{"compound": "tetragonal AgGaS₂", "system": "substitutional Al impurity at the Ga site, 1 out of 16", "lab value": "undoped AgGaS2 (I-42d): band gap 2.7 eV (77 K, photoluminescence excitation)", "method": "RS-DDH", "calculated maximum bandgap in the neighbourhood of the Fermi energy [eV]": 2.399, "calculated occupied-unoccupied gap [eV]": 2.399}
{"compound": "Al₅P₃As₂", "space_group": "C2", "system": "neutral P monovacancy (site 2 of 2), 30-atom simulation cell", "method": "GW (G0W0@r2SCAN)", "calculated maximum bandgap in the neighbourhood of the Fermi energy [eV]": 0.827, "calculated occupied-unoccupied gap [eV]": 0.728}
{"compound": "In2GeSiO7", "space_group": "Cm", "system": "Sc substituting for In, 1 in 6", "method": "HSE", "calculated maximum bandgap in the neighbourhood of the Fermi energy [eV]": 4.613, "calculated occupied-unoccupied gap [eV]": 4.613}
{"compound": "NbCl2BrI", "space_group": "Immm", "system": "F substituting for Cl, 1 in 12", "method": "evGW0@r2SCAN", "calculated maximum bandgap in the neighbourhood of the Fermi energy [eV]": 2.468, "calculated occupied-unoccupied gap [eV]": 2.468}
{"compound": "Sr₂SnO₄", "space_group": "Cmce", "lab value": "optical gap 4.6 eV (roughly, at an unstated temperature, by optical absorption)", "method": "DFT-LDA", "calculated maximum bandgap in the neighbourhood of the Fermi energy [eV]": 2.962, "calculated occupied-unoccupied gap [eV]": 2.962}
{"compound": "chalcopyrite AgInS₂", "space_group": "I-42d", "system": "substitutional Nb impurity at the Ag site, 1 out of 8", "lab value": "undoped AgInS2 (chalcopyrite, I-42d): band gap 1.9 eV", "method": "HSE", "remark": "doubtful: the moment doesn't fit the electron count, so bands are partly filled on this k-mesh", "calculated maximum bandgap in the neighbourhood of the Fermi energy [eV]": 0.722, "calculated occupied-unoccupied gap [eV]": 0.000, "cell spin magnetic moment [Bohr magnetons]": 1.5, "maximum local spin moment [Bohr magnetons]": 1.130}
{"compound": "B₂PAs", "space_group": "Cm", "system": "(10-10) biaxial strain ε = +1.2% (a {211} plane of the underlying cubic structure)", "method": "DFT-LDA", "calculated maximum bandgap in the neighbourhood of the Fermi energy [eV]": 0.941, "calculated occupied-unoccupied gap [eV]": 0.941}
{"compound": "alpha-Mg₂C₃", "system": "substitutional O impurity at the C site (5-fold site), 16.7% O substitution", "method": "TASK", "calculated maximum bandgap in the neighbourhood of the Fermi energy [eV]": 1.522, "calculated occupied-unoccupied gap [eV]": 1.522}
{"compound": "TiGa6AlAs8", "space_group": "P1", "system": "middle pair", "method": "HISS", "calculated maximum bandgap in the neighbourhood of the Fermi energy [eV]": 1.034, "calculated occupied-unoccupied gap [eV]": 1.034, "cell spin magnetic moment [Bohr magnetons]": 2, "maximum local spin moment [Bohr magnetons]": 0.929}
{"compound": "Cd₆HgS₅Se₂", "space_group": "R3m", "system": "neutral S monovacancy (site 3 of 5), 42-atom simulation cell", "method": "r²SCAN", "calculated maximum bandgap in the neighbourhood of the Fermi energy [eV]": 0.638, "calculated occupied-unoccupied gap [eV]": 0.638}
{"compound": "Al₃B₂As₅", "space_group": "Cm", "system": "neutral As monovacancy (next to 1 B), 30-atom simulation cell", "method": "TASK", "calculated maximum bandgap in the neighbourhood of the Fermi energy [eV]": 0.248, "calculated occupied-unoccupied gap [eV]": 0.172}
{"compound": "GaAl7N8", "space_group": "Amm2", "system": "neutral N vacancy (site 1 of 6), 48-atom cell", "method": "DD-r2SCANH", "remark": "doubtful", "calculated maximum bandgap in the neighbourhood of the Fermi energy [eV]": 2.318}
{"compound": "Na₂InBiI₆", "space_group": "R3", "system": "neutral Na monovacancy (site 2 of 2), 40-atom simulation cell", "method": "r2SCAN+D3(BJ)", "calculated maximum bandgap in the neighbourhood of the Fermi energy [eV]": 1.415, "calculated occupied-unoccupied gap [eV]": 0.000}
{"compound": "Hf2ZrS3Se3", "space_group": "R3", "method": "HISS", "calculated maximum bandgap in the neighbourhood of the Fermi energy [eV]": 1.731, "calculated occupied-unoccupied gap [eV]": 1.731}
{"compound": "RbK₂TlCl₄", "space_group": "P2/m", "system": "substitutional Se impurity at the Cl site (next to 3 K, 1 Rb and 2 Tl), 1 out of 16", "method": "HSE", "calculated maximum bandgap in the neighbourhood of the Fermi energy [eV]": 3.066, "calculated occupied-unoccupied gap [eV]": 1.083, "cell spin magnetic moment [Bohr magnetons]": 1, "maximum local spin moment [Bohr magnetons]": 0.598}
{"compound": "KNaPb2Br6", "space_group": "R3", "system": "Al substituting for Pb (site 1 of 2), 1 in 6", "method": "HSE", "calculated maximum bandgap in the neighbourhood of the Fermi energy [eV]": 2.134, "calculated occupied-unoccupied gap [eV]": 0.439, "cell spin magnetic moment [Bohr magnetons]": 1, "maximum local spin moment [Bohr magnetons]": 0.358}
{"compound": "In₃Al₄N₇", "space_group": "Imm2", "method": "SOGGA11-X", "calculated maximum bandgap in the neighbourhood of the Fermi energy [eV]": 3.836, "calculated occupied-unoccupied gap [eV]": 3.836}
{"compound": "SrSn₂Se₃", "space_group": "C2/m", "system": "substitutional Al impurity at the Sn site, 1 out of 10", "method": "HSE", "calculated maximum bandgap in the neighbourhood of the Fermi energy [eV]": 1.189, "calculated occupied-unoccupied gap [eV]": 0.000}
{"compound": "ZrSn₂Se₆", "space_group": "P-3m1", "method": "B1WC", "calculated maximum bandgap in the neighbourhood of the Fermi energy [eV]": 1.208, "calculated occupied-unoccupied gap [eV]": 1.208}
{"compound": "CdZn₃S₃Se", "space_group": "Pma2", "system": "substitutional Al impurity at the Cd site, 1 out of 4", "method": "HSE", "calculated maximum bandgap in the neighbourhood of the Fermi energy [eV]": 2.588, "calculated occupied-unoccupied gap [eV]": 0.000}
{"compound": "CsB3H8", "space_group": "Cmcm", "system": "neutral H vacancy (site 1 of 3), 72-atom cell", "method": "r²SCAN", "remark": "doubtful", "calculated maximum bandgap in the neighbourhood of the Fermi energy [eV]": 2.287}
{"compound": "hexagonal delafossite ScCuO₂", "lab value": "ScCuO2 (phase not stated): band gap 3.5 eV", "method": "HSE", "calculated maximum bandgap in the neighbourhood of the Fermi energy [eV]": 3.693, "calculated occupied-unoccupied gap [eV]": 3.693}
{"compound": "Li4OsH6", "space_group": "R-3c", "system": "Rh substituting for Os, 1 in 4", "method": "HSE", "calculated maximum bandgap in the neighbourhood of the Fermi energy [eV]": 3.103, "calculated occupied-unoccupied gap [eV]": 0.000}
{"compound": "Tl₂Cu₂SnSe₄", "space_group": "Fmm2", "system": "neutral Sn-on-Se antisite defect (site 1 of 2), 36-atom simulation cell", "method": "HSE", "calculated maximum bandgap in the neighbourhood of the Fermi energy [eV]": 0.410, "calculated occupied-unoccupied gap [eV]": 0.058}